## WMoO6 (P4mm)
DFT (PBEsol) results
heat of formation: -2.12 eV atom⁻¹

## BiAlO3 (R3m), (0001)-plane biaxial strain: +1.5%, cell clamped out of plane
revPBE results
calculated E_g: 2.62 eV

## zinc metastannate (C2/m), under uniaxial strain of +4.5% in the [001] direction
PET-OMat-S (machine-learned potential) results
energy relative to the unstrained structure: 9.577 meV per atom
σ_uniaxial (tensile > 0): 5.179 GPa

## LaGdCu2O4 (C2/m)
DFT (PBE) results
hole eff. mass (directional harmonic avg.): 1.773 m_0
maximum local spin moment: 6.754 μB

## HfAg3 (Pm-3m)
DFT (PBE) results
volume: 19.1 Å^3/atom

## TaRuCoIn (P4mm)
DFT (PBE) results
heat of formation: -0.19 eV atom⁻¹

## cadmium indium sulfide (Aem2)
r2SCAN meta-GGA results
heat of formation: -0.76 eV atom⁻¹

## TiSSe (P3m1)
vdW-DF-cx results
calculated E_g: 0.00 eV

## FeOCl-type titanium nitride bromide, (001)-plane biaxial strain: +1.5%, cell clamped out of plane
DFT-LDA results
frequency of the lowest Γ-point optical mode (negative values denote imaginary frequencies): 72.39 cm^-1

## matlockite (PbFCl) (P4/nmm), at p = 2 GPa
DFT (PBE) results
m_e*: 0.42 m_0

## Sc7InN8 (R-3m), +2.25% shear strain between [0001] and [1-100]
DFT (PBE) results
remark: doubtful: the gap is so narrow that the bands may be inverted
hole eff. mass (directional harmonic avg.): 0.396 m_0

## A15 V3Pt (Pm-3n), +1.5% (110) biaxial strain
DFT (PBE) results
volume: 14.2 Å^3/atom
measured: unstrained V3Pt (Pm-3n): volume 13.89 Å³/atom (diffraction)

## Gd3Pt6NiC2 (P63/mmc)
PBE+U results
unit cell dimension a: 5.532 angstrom
cell length c: 14.80 angstrom

## NaCl-type yttrium monotelluride
DFT (PBE) results
c44: 7.29 GPa

## V4PdAs (P4/mcc)
DFT (PBE) results
unit cell dimension a: 5.834 angstrom
cell length c: 5.123 angstrom

## CsAgH2 (R-3m)
DFT (PBEsol) results
crystal density: 6.139 g cm⁻³
average nearest-neighbour interatomic distance: 2.406 angstrom
unit cell dimension a: 3.469 angstrom
cell length c: 18.91 angstrom
mean distance d_avg of the 6 nearest atoms from the Ag site: 2.214 angstrom

## Ge2Si2C (R3m), -1% (0001) biaxial strain
DFT (PBEsol) results
unit cell dimension a: 3.561 angstrom
cell length c: 45.49 angstrom
crystal density: 4.257 g cm⁻³
average nearest-neighbour interatomic distance: 2.110 angstrom
shortest center-to-vertex distance in the Si coordination polyhedron: 1.900 angstrom
longest center-to-vertex distance in the Si coordination polyhedron: 2.340 angstrom

## boron nitride (P-6m2), +2% (0001) biaxial strain
DFT-LDA results
calculated E_g: 4.09 eV
measured: unstrained BN (P-6m2): optical gap 6.04 eV (deep-UV cryogenic micro-photoluminescence of the exciton)

## Pt7NiGe2Si6 (Pm), +1.6% strain along [100], no Poisson relaxation
DFT-LDA results
remark: doubtful
energy relative to the unstrained structure: 3.442 meV per atom

## K2LiOs2O6 (R-3), under uniaxial strain of -2.4% in the [0001] direction
SevenNet-l3i5 (machine-learned potential) results
energy relative to the unstrained structure: 2.645 meV per atom
σ_uniaxial (tensile > 0): -2.509 GPa

## GaAlP2 (P3m1)
revPBE results
remark: without LO-TO splitting
ω_max(Γ): 418 cm^-1

## ordered YMg1.5Cd2.5 (Amm2)
r2SCAN meta-GGA results
heat of formation: -0.12 eV atom⁻¹

## ordered K0.5Li0.5TaO3 (R32), at p = 3 GPa
DFT-LDA results
calculated E_g: 2.55 eV

## TaMnC (I-4m2)
DFT (PBE) results
remark: not the ground state; doubtful: it includes the strain energy of another functional's geometry
heat of formation: -0.13 eV atom⁻¹